DFT results

Measurements on ZnSiO3 (clinopyroxene P21/c) find a bulk modulus of 68 GPa (high-pressure phase). zinc metasilicate (R32) was studied in PBEsol, where its bulk modulus equals 231 GPa.

In the lab, unstrained AuCu3 (Pm-3m) shows a bulk modulus of 152 GPa. L12 AuCu₃ (Pm-3m) (at the lattice parameters of PdCu₃) was studied in EAM (force field), where its bulk modulus equals 104 GPa.

In experiments on SrZrO3 (Pnma), the bulk modulus is 157 GPa (powder, quoted from McKnight et al. and Knight and Bull). Within LDA, cubic strontium zirconium oxide (Pm-3m) is found to have a bulk modulus of 176 GPa.

Cd₃Hg₄S₄Se₃ (R3m) was studied in SevenNet-l3i5+D3(BJ) (machine-learned potential), where its bulk modulus equals 53 GPa.